crystal; space group; case; functional; result; experimental value
HfMoC (hafnium molybdenum carbide); Fmmm; -; HSE06 hybrid DFT; calculated energy band gap 0.00 eV; -
SICl; P1; lattice fixed to that of SeICl; evGW0@r2SCAN; calculated minimum direct band gap 3.416 eV; -
RbScO2 (rubidium scandium oxide); P63/mmc; -1% [1-100] uniaxial strain; CAM-B3LYP; calculated energy band gap 8.20 eV; -
MgZnSe2 (magnesium zinc selenide); P3m1; -; HSE06 hybrid DFT; calculated minimum direct band gap 2.753 eV; -
intermetallic YCuPdIn; F-43m; -; GGA-PBEsol; "elastic stiffness coefficient c44 31.37 GPa; isotropically averaged Drude plasma energy 5.226 eV; product of resistivity and electron mean free path, averaged over directions 10.91 10⁻¹⁶ Ω m²; polycrystalline Poisson's ratio ν (Hill average) 0.377; longitudinal sound velocity vl (polycrystalline) 4.135 km s⁻¹; transverse acoustic velocity vT in polycrystalline form 1.841 km s⁻¹"; -
intermetallic RuPtRhAl3; Amm2; -; r2SCAN+SOC; near-Fermi-level density of states (DOS, window half-width ≈ 0.2 eV) 0.359 states/eV per atom; -
R-Nb2O5; C2/m; -3% [001] uniaxial strain; rVV10; "ΔE vs. the undeformed cell 10.35 meV atom⁻¹; σ_uniaxial (tensile > 0) -8.167 GPa"; -
Ba2MgH6; P-3m1; on the lattice of Sr2MgH6; DSH; calculated minimum direct band gap 4.455 eV; -
KBa2AsO5; Immm; -; r2SCAN+rVV10; CBM effective mass 0.52 mₑ; -
2H-WSe2; P63/mmc; -2% [0001] uniaxial strain; r2SCAN+D3(BJ); "minimum optical phonon frequency ω_min at the Γ point (imaginary modes negative) 26.23 1/cm; mean phonon thermal conductivity κph at a temperature of 300 K 39.70 W m-1 K-1; κL perpendicular to c at 300 K 57.40 W m-1 K-1; lattice contribution to the c-axis thermal conductivity at 300 K 4.316 W m-1 K-1; average lattice thermal conductivity of the isotopically pure crystal at 300 K 42.97 W m-1 K-1"; unstrained WSe2 (P63/mmc): thermal conductivity = 40 W/(m K) (in the basal plane, 295 K, time-domain thermoreflectance), thermal conductivity = 2.2 W/(m K) (along c, 295 K, time-domain thermoreflectance)
Y2Zr2GeSi; P4mm; -; DFT-LDA; formation energy per atom -0.76 eV per atom; -
AgCuHgGeSe4; I-4; (100)-plane biaxial strain: +0.5%; r2SCAN meta-GGA; "unit-cell parameter c 11.39 Å; density ρ 6.341 g/cc; mean NN distance 2.469 Å; minimum first-shell coordination distance d_min of Ag 2.628 Å; d_max from Ag to its first coordination shell 2.630 Å; out-of-plane strain normal to (100) -0.684 %"; -